Computed values

Ge3As4 [Fd-3m] by r²SCAN+SOC => volume 22.3 Å³/atom
chalcopyrite copper aluminum ditelluride, +3% biaxial strain in the (100) plane by MACE-MPA-0+D3(BJ) (machine-learned potential) => volume 27.6 Å³/atom
Mn-Pb compound Mn3Pb [P4mm] by PBEsol+DMFT => largest lasting moment of a d shell in the paramagnet 2.978 μB, largest instantaneous moment of a d shell 3.280 μB
AgAl2O3Br [Cm] by HSE12 => calculated band gap 2.34 eV
Y-Pt-Al compound YPt5Al2 [I4/mmm] by vdW-DF3-opt2 => energy of formation -1.08 eV/atom
silica [I-4] by LDA => calculated smallest direct gap 5.565 eV; vs measured: SiO2 (P42/mnm): optical gap = 8.75 eV (single crystal, 290 K, optical absorption threshold)
Hf2SSe2Te [P3m1] by PBEsol+SOC => density of states within about 0.2 eV of the Fermi level 0.203 states/eV per atom
calcium orthostannate [Pbam] by HISS => lowest optical phonon at the zone centre (negative if imaginary) 110.2 cm⁻¹
CaGa2S4 [Cccm] by r2SCAN => lattice constant a 6.011 Å, lattice constant b 10.15 Å, lattice constant c 10.18 Å, density 3.292 g/cm³, mean distance to the nearest neighbour 2.376 Å
chalcopyrite zinc silicon nitride, +2% biaxial strain in the (110) plane by PBEsol => calculated band gap 3.04 eV
YSF [Pnma], on the lattice of LaSF by DD-r²SCANH => calculated band gap 4.73 eV
ZnSiPBi [I2_12_12_1] by PBEsol => bulk modulus 62 GPa
antimony(V) sulfide [C2/c] by MACE-MPA-0 (machine-learned potential) => lowest optical phonon at the zone centre (negative if imaginary) 20.05 cm⁻¹
magnesium iron hydride [Fm-3m] by PBEsol (remark: doubtful) => hole mass (harmonic mean over directions) 6.910 m_e
La-Cu-Ga compound LaCuGa2 [R-3m], on the lattice of LaAuGa2 by PET-OMAD-S (machine-learned potential) => lowest optical phonon at the zone centre (negative if imaginary) 65.28 cm⁻¹
Ti-Hf-In compound Ti3HfIn2 [P4/mmm] by r2SCAN => phonon-limited resistivity at 300 K 28.9 μΩ cm